First-principles data

[PET-MAD-S 1.6+D3(BJ) (machine-learned potential)] BiSbS2F2 (Pmn2_1, orthorhombic): formation energy per atom = -1.38 eV/atom
[HSE06+BSE] RbLaSnBr6 (P312, trigonal) (remark: doubtful): Eb (lowest direct exciton) = 1.194 eV, excitation energy of the lowest-lying bright excitonic state = 3.130 eV, refractive index n at 589 nm with electron-hole interaction = 2.049
[HSE06] GaAl2BP4 (Pm, monoclinic): calculated electronic band gap = 1.65 eV
[HISS] ordered ZrSi0.5Ge0.5O4 (I-4m2, tetragonal): calculated minimum direct energy gap = 7.832 eV
[HSE06] Pb4CdS4Se (R3m, rhombohedral): formation energy per atom = -0.58 eV/atom
[PBEsol] L21 Co2FeAl, -3.6% uniaxial strain along [001], other dimensions held: magnetization M = 1.22 Bohr magnetons per atom [experiment: unstrained Co2FeAl (L2_1, Fm-3m): saturation moment per atom = 1.23 μB]
[PBEsol] Zr2AuC (R-3m): formation energy per atom = -0.73 eV/atom
[PBEsol] NaCl-type lanthanum monoselenide: bulk modulus = 78 GPa [experiment: bulk modulus = 74 GPa (powder, synchrotron X-ray diffraction in a diamond anvil cell)]
[HSE06] HfO2 (hafnia) (Pca2_1, orthorhombic), +1% uniaxial strain along [100], other dimensions held: calculated minimum direct energy gap = 6.312 eV [experiment: unstrained HfO2 (monoclinic, P21/c): smallest direct gap = 5.61 eV (powder, 300 K, diffuse reflectance)]
[LDA] ordered Mg0.75Zn0.25O (P-43m, cubic): calculated electronic band gap = 2.84 eV
[PBEsol] ordered Mg0.25Zn0.75Te (P-43m, cubic), -3% biaxial strain in the (110) plane (remark: without LO-TO splitting): ω_max(Γ) = 282 1/cm
[DSH] Ba2AlNbO6 (barium aluminum niobate) (Fm-3m, cubic): calculated electronic band gap = 5.44 eV
[r2SCAN] BaCdLa2O5 (Immm) (remark: without LO-TO splitting): ω_max(Γ) = 752 1/cm
[HSE06] Zr6RhNi (Pm-3, cubic): mean atomic volume = 19.6 Å³ per atom
[LDA] Ca2PtO4 (Imma, orthorhombic): calculated minimum direct energy gap = 1.163 eV
[PBEsol] IrRhCuGa (F-43m, cubic) (remark: without LO-TO splitting): ω_max(Γ) = 234 1/cm